* PuSb (Fm-3m), (001) surface, 15.3 Å film: PBEsol net magnetic moment 2.5 μB/atom
* Co2 Pt1(100) (C2/m, no. 12), film 7.7 angstroms in thickness: HSE06 calculated band gap 0.0 eV
* N2 Ta1 Y1 (P6$_3$/mmc, no. 194), $\mathrm{Lu_{Y}}$ center, 1/8 substitution: PBEsol substitution energy -0.2 eV
* HfPd5Cu2 (C2/m), neutral Pd-on-Cu antisite, 32-atom cell, from the pure elements: HSE06 (remark: doubtful: it includes the strain energy of another functional's geometry) formation energy 0.3 eV
* scheelite-type ScVO4 (I41/a), Zn substituting for V, 1 in 4: HSE06 calculated widest gap near the Fermi level 1.264 eV, calculated gap between filled and empty levels 0.000 eV, net spin moment of the cell 3 μB, largest spin moment on one atom 0.690 μB; vs measured: undoped ScVO4 (I41/amd): optical gap 3.49 eV (77 K, lowest band of the luminescence excitation spectrum)
* F6 Mg1 Pd1 (R$\bar{3}$, no. 148), $\mathrm{Be_{Mg}}$ center, 1/4 substitution: HSE06 calculated widest gap near the Fermi level 3.974 eV, calculated gap between filled and empty levels 3.974 eV
* Ca1 Rb2 Se4 Zn2 (C2/m, no. 12): BEEF-vdW mean electron effective mass 0.23 m_e
* Ag5 Sn1 (R32, no. 155), $\mathrm{Pb_{Sn}}$ center, 12.5% Pb doping: PBEsol density of states within about 0.4 eV of the Fermi level 0.262 states/eV per atom
* TaMoN (R3m): HSE06 calculated band gap 0.0 eV
* Cu1 Hf1 Ir1 Sc1 (F$\bar{4}$3m, no. 216), $\mathrm{Mo_{Hf}}$ center, 1/8 substitution: HSEsol density of states within about 0.4 eV of the Fermi level 0.489 states/eV per atom
* CaRuO3 (R-3c), (11-20) surface, 5.5 Å film: r²SCAN (remark: doubtful: the cell isn't fully relaxed) density of states within about 0.2 eV of the Fermi level 0.331 states/eV per atom, spin polarisation near the Fermi level -90.83 %, largest spin moment on one atom 1.140 μB
* Sb3AsAg4Se8 (R-3m): PET-OMat-S (machine-learned potential) elastic Debye temperature 195.3 K